Calculated properties

[r2SCAN] K2Ba(O2)2 (C2/m): V/N = 17.8 Å³ per atom
[r²SCAN+rVV10] sodium hexachloroniobate(V) (R3): crystal density = 2.59 g/cm^3, energy relative to competing phases = 18 meV atom⁻¹, cohesive energy Ec = 3.68 eV per atom
[r2SCAN] N5 Sc1 Ta4 (R-3m): V/N = 10.7 Å³ per atom
[r2SCAN] Cs2 F6 Na1 Nb1 (Fm-3m): elastic shear modulus = 16.3 GPa, E = 43 GPa
[r2SCAN] C1 K4 O5 (P-1): crystal density = 2.25 g/cm^3, energy relative to competing phases = 28 meV atom⁻¹, cohesive energy Ec = 4.11 eV per atom
[r2SCAN] KRhO2 (R-3m): crystal density = 5.75 g/cm^3, cohesive energy Ec = 4.27 eV per atom
[r2SCAN] Co1 Ge1 Zn1 (Imm2): magnetic moment = 0.00 μB/atom
[r²SCAN+rVV10] Cl3 Po6 Rh1 (R-3c): crystal density = 7.75 g/cm^3, energy relative to competing phases = -4 meV atom⁻¹, cohesive energy Ec = 2.92 eV per atom
[r²SCAN+rVV10] Hg2TeO3 (Pma2): crystal density = 8.22 g/cm^3, energy relative to competing phases = 45 meV atom⁻¹, cohesive energy Ec = 2.78 eV per atom; vs measured: density 8.12 g/cm³ (magnolite, X-ray)
[r2SCAN] Li2CrNbO4 (P63/mmc): maximum local moment m_max = 2.38 Bohr magnetons, magnetization = 0.00 T, energy of the lowest non-ferromagnetic order relative to the ferromagnetic state = -57.9 meV per magnetic atom
[r²SCAN+rVV10] Br1 I2 Sm1 (C2/m): crystal density = 4.72 g/cm^3, energy relative to competing phases = 34 meV atom⁻¹
[r²SCAN+U] manganese monouranate (R-3m): ΔEf = -2.95 eV per atom
[r²SCAN+U, with Eu³⁺ and U = 5 eV] europium(III) phosphate (I4_1/amd), U: 5, valence: 3: energy position of the topmost occupied 4f state from r²SCAN+U = -3.6 eV, r2SCAN+U energy of the lowest unoccupied 4f state = 2.2 eV
[HSE06] Cd4 Mg3 S6 Te1 (R3): calculated bandgap = 2.73 eV
[r²SCAN+rVV10] hexagonal tripotassium bismuthide (P6_3/mmc): crystal density = 3.07 g/cm^3, energy relative to competing phases = -112 meV atom⁻¹, cohesive energy Ec = 1.84 eV per atom; vs measured: density 2.98 g/cm³
[r²SCAN+U] VCl3 (P-1): V/N = 24.7 Å³ per atom; vs measured: VCl3 (R-3): volume 22.62 Å³/atom (diffraction)
[r2SCAN] lithium metavanadate (R3c): magnetic moment = 0.00 μB/atom
[PBE] chromium(III) carbodiimide (R-3c), compare: mixture: volume per atom (PBE) = 11.33 Å³ per atom, PBE formation energy = -0.061 eV per atom, largest atom-resolved magnetic moment from GGA-PBE = 2.42 Bohr magnetons
[HSE06] Na5LiSi2O7 (P-1): calculated minimum direct band gap = 5.52 eV
[r2SCAN] As2 Cu1 Na1 O6 (R3): V/N = 11.4 Å³ per atom
[r2SCAN] CsMn3CoP3 (Pmm2): ΔEf = -0.55 eV per atom
[r2SCAN] TiBeGe (P63/mmc): V/N = 13.3 Å³ per atom
[HSE06+D3] F2 H2 Mg1 O4 S1 (P2_1/c): calculated minimum direct band gap = 8.49 eV, crystal density = 2.29 g/cm^3, energy relative to competing phases = 52 meV atom⁻¹
[r²SCAN+rVV10] Cl1 Hf1 Lu2 N3 (P-6m2): V/N = 15.8 Å³ per atom
[G0W0 from HSE06] K2PtF4 (P4/mmm): min. Eg^dir (G0W0, HSE06 start) = 6.08 eV, minimum direct gap minus fundamental gap (G0W0 on HSE06) = 0.20 eV
[PBE] In2 Mg2 Te5 (P2_1): crystal density = 4.64 g/cm^3, energy relative to competing phases = 12 meV atom⁻¹, cohesive energy Ec = 2.76 eV per atom
[RPBE against the same mixture] HfMoO4(TeO3) (P3m1), compare: mixture: RPBE energy relative to the mixture of competing phases = -18 meV atom⁻¹
[r2SCAN] YFe6Ge6 (P6/mmm): maximum local moment m_max = 2.56 Bohr magnetons, magnetization = 0.00 T, magnitude of the spin polarisation P at the Fermi energy = 0.0 %, energy of the lowest non-ferromagnetic order relative to the ferromagnetic state = -19 meV per magnetic atom; vs measured: YFe6Ge6 (Cmcm): ordered moment 1.88 μB (for Fe, 2 K, neutron powder diffraction)
[r2SCAN] Cd1 Cu2 Zr1 (110) surface (Fm-3m): WF = 4.08 eV
[r2SCAN] Cu3 Mg2 O6 Sb1 (C2/m): V/N = 11.8 Å³ per atom
[HSE06] dicesium cadmium tetrabromide (I4/mmm): calculated bandgap = 3.52 eV
[HSE06] La1 O2 Tl1 (P6_3/mmc): calculated bandgap = 2.70 eV